{"formula": "ordered Hf0.5Zr0.5Cl4", "sg": "#3", "xc": "PET-OMat-S+D3(BJ) (machine-learned potential)", "atomic volume [A^3/atom]": 28}
{"formula": "Cu4CsS3", "sg": "#123", "case": "neutral vacant Cu site (Va_Cu), pure-element reservoirs, 32-atom supercell", "xc": "DFT (PBEsol)", "formation energy [eV]": 0.3}
{"formula": "Ag3Au8", "case": "(100)-oriented film, around 13 Å thick, {510} surface in the parent cubic setting", "xc": "WC", "density of states within about 0.2 eV of the Fermi energy [states/eV per atom]": 0.262}
{"formula": "LuAu3", "sg": "Pmmn", "xc": "DFT (PBEsol)", "density of states within about 0.2 eV of the Fermi energy [states/eV per atom]": 0.336}
{"formula": "(010)-oriented calcium tungstate surface", "sg": "#13", "case": "17.3 Å thick layer", "xc": "HSE12+SOC", "calculated lowest direct band-gap energy E_dir [eV]": 5.725}
{"formula": "YHfCo4", "sg": "F-43m", "case": "neutral Hf-on-Y antisite, 24-atom cell", "xc": "DFT (r2SCAN)", "density of states within about 0.4 eV of the Fermi energy [states/eV per atom]": 0.783, "spin polarization ratio near the Fermi energy [%]": -31.82, "max. atomic spin moment ms [Bohr magnetons]": 1.361}
{"formula": "Ga2CoIr", "sg": "#225", "xc": "PBEsol+DMFT", "max. long-lived d moment (PM state) [Bohr magnetons]": 0.368, "largest instantaneous d-electron local moment [Bohr magnetons]": 1.419}
{"formula": "Co2AlSi", "sg": "P4/mmm", "case": "(110) surface, 7.6 Å film", "xc": "DFT (LDA)", "remark": "doubtful: it includes the strain energy of another functional's geometry", "surface energy [J/m²]": 2.3}
{"formula": "Zr3GeSi", "sg": "#12", "xc": "hybrid DFT (HSE06)", "density of states within about 0.4 eV of the Fermi energy [states/eV per atom]": 0.588}
{"formula": "(110)-oriented GaMn2W surface", "sg": "#225", "case": "4.1 Å thick layer", "xc": "mBEEF", "calculated electronic band gap [eV]": 0.0}
{"formula": "ordered Hf0.25Zr0.75", "sg": "#25", "case": "neutral Hf antisite on the Zr site (Hf_Zr) (site 2 of 3), Zr-rich case, periodic cell with 32 atoms", "xc": "SevenNet-l3i5 (machine-learned potential)", "formation energy [eV]": 0.0}
{"formula": "wolframite-type gallium tantalate", "sg": "#13", "case": "Pt substitutional on Ga (Pt_Ga), 25% Pt substitution", "xc": "DFT (r2SCAN)", "calculated maximum bandgap in the neighbourhood of the Fermi energy [eV]": 1.260, "calculated ε(lowest unoccupied) − ε(highest occupied) [eV]": 0.124, "expt.": "undoped GaTaO4 (P2/c): band gap = 4.61 eV (powder, diffuse reflectance)"}
{"formula": "aluminum chloride", "sg": "#148", "case": "2D sheet, thickness of 2 layers", "xc": "r2SCAN+rVV10", "remark": "doubtful", "direction-averaged hole mass mh (harmonic mean) [m₀]": 1.982}
{"formula": "(010)-oriented RhGeTe surface", "sg": "#61", "case": "9.6 Å thick layer", "xc": "DFT (r2SCAN)", "mean distance to the closest neighbouring atom [Å]": 2.483, "distance between the top and bottom atomic planes of the slab [Å]": 8.659, "shortest nearest-neighbor distance [Å]": 2.386}
{"formula": "Nb12TaSb3", "sg": "#47", "case": "neutral vacant Nb site (Va_Nb) (site 1 of 5), 32-atom supercell", "xc": "DFT (r2SCAN)", "mean outward relaxation of the nearest neighbours around the defect [Å]": -0.016, "maximum host-atom displacement Δr_max [Å]": 0.210}
{"formula": "Pt3Ag2", "sg": "R-3m", "case": "(0001) surface, 11.7 Å film", "xc": "DFT (r2SCAN)", "work function Φ [eV]": 5.9}
{"formula": "(010)-oriented strontium tellurate surface", "sg": "#13", "case": "12.1 Å thick layer", "xc": "hybrid DFT (HSE06)", "ionization potential [eV]": 6.6}
{"formula": "(101)-oriented CrNb4Si3 surface", "sg": "#140", "case": "6.6 Å thick layer", "xc": "DFT (PBEsol)", "remark": "doubtful", "mean distance to the closest neighbouring atom [Å]": 2.524, "distance between the top and bottom atomic planes of the slab [Å]": 5.440, "shortest nearest-neighbor distance [Å]": 2.357}
{"formula": "ZrAuIn", "sg": "P63/mmc", "case": "(11-20) surface, 4.8 Å film", "xc": "r2SCAN+SOC", "remark": "doubtful: it includes the strain energy of another functional's geometry", "surface energy [J/m²]": 1.3}
{"formula": "(010)-oriented Bi3Ni surface", "sg": "#62", "case": "6.1 Å thick layer", "xc": "hybrid DFT (HSE06)", "work function Φ [eV]": 4.0}
{"formula": "Ga6Ta10C", "sg": "#162", "xc": "hybrid DFT (HSE06)", "density of states within about 0.4 eV of the Fermi energy [states/eV per atom]": 0.368}
{"formula": "(100)-oriented PdFeP surface", "sg": "#129", "case": "10.8 Å thick layer", "xc": "PBEsol+SOC", "magnetic moment per atom [μB per atom]": 0.3}
{"formula": "RbLiPdF6", "sg": "P312", "case": "(11-20) surface, 10.5 Å film", "xc": "DFT (LDA)", "remark": "doubtful: it includes the strain energy of another functional's geometry", "surface energy [J/m²]": 1.0}
{"formula": "AlPt4Sc2Si3", "sg": "#115", "case": "Sb substitutional on Si (Sb_Si) (8-fold site), 1 out of 12", "xc": "PET-OMAD-S (machine-learned potential)", "energy of substitution [eV]": 1.1}
{"formula": "CrLi2Cl4", "sg": "#15", "case": "K substitutional on Li (K_Li) (6-fold site), 1 out of 8", "xc": "DFT (LDA)", "remark": "not the ground state", "net μ_spin per cell [Bohr magnetons]": 16, "max. atomic spin moment ms [Bohr magnetons]": 3.704}
{"formula": "GaZnTa4C2", "sg": "#187", "xc": "DFT (r2SCAN)", "density of states within about 0.4 eV of the Fermi energy [states/eV per atom]": 0.351}
{"formula": "AgYSrSe3", "sg": "#63", "case": "S substitutional on Se (S_Se) (5-fold site), 1 out of 18", "xc": "GW (G0W0 from PBE)", "calculated maximum bandgap in the neighbourhood of the Fermi energy [eV]": 2.289, "calculated ε(lowest unoccupied) − ε(highest occupied) [eV]": 2.289}
{"formula": "Ga3Ni12V", "sg": "#123", "xc": "MACE-MPA-0 (machine-learned potential)", "E_f [eV/atom]": -0.3}
{"formula": "wurtzite GaP", "sg": "P63mc", "case": "V substituting for Ga, 1 in 18", "xc": "PBEsol+DMFT", "max. long-lived d moment (PM state) [Bohr magnetons]": 2.137, "largest instantaneous d-electron local moment [Bohr magnetons]": 2.499}
{"formula": "magnesium titanate", "sg": "#2", "xc": "hybrid DFT (HSE06)", "atomic volume [A^3/atom]": 14, "expt.": "MgTiO3 (R-3): volume = 10.26 Å³/atom (diffraction)"}
{"formula": "(001)-oriented TaBa2Li3N4 surface", "sg": "#15", "case": "9.6 Å thick layer", "xc": "BEEF-vdW", "E_vac − E_CBM [eV]": 1.7}
{"formula": "NdBr3", "sg": "Cmcm", "xc": "PET-OMat-S+D3(BJ) (machine-learned potential)", "atomic volume [A^3/atom]": 30}